Computed values

crystal & symmetry & case & lab value & method & remark & average volume per atom [Å³ per atom] \\
\hline
EuPtAgGe$_2$ & I-4m2 & - & - & DFT (PBEsol) & not the ground state & 19 \\
MoRu$_4$Co & R3 & - & - & PET-OMat-S (machine-learned potential) & - & 14 \\
Li$_2$ScRhO$_4$ & P2/m & - & - & SevenNet-l3i5 (machine-learned potential) & - & 10 \\
CrB-type TaB & - & -0.8% equibiaxial strain in (001) & unstrained TaB (Cmcm): volume 11.21 Å³/atom (diffraction) & hybrid DFT (HSE06) & - & 11 \\
Sr$_2$Mg$_2$HfScPt$_4$ & C222 & - & - & DFT (LDA) & - & 21 \\
Ga$_4$BAs$_5$ & R3m & uniaxially strained by -0.5% along [11-20] & - & DFT (PBEsol) & - & 21 \\
Mg$_3$ZnO$_4$ & C2/m & - & - & MACE-MPA-0 (machine-learned potential) & - & 10 \\
Zn$_2$SSe & I-42d & - & - & DFT (PBEsol) & - & 21 \\
HfTaGaC & P-3m1 & -1% equibiaxial strain in (11-20) & - & r2SCAN+SOC & - & 15 \\
Cd$_3$Zn$_3$SeTe$_5$ & P3m1 & uniaxially strained by +2% along [0001] & - & PET-MAD-S 1.6+D3(BJ) (machine-learned potential) & - & 30 \\
Au$_3$N & Pm-3m & - & - & MACE-MPA-0 (machine-learned potential) & - & 20 \\
LiCuInAlTe$_4$ & I-4 & - & - & PET-MAD-S 1.6 (machine-learned potential) & - & 30 \\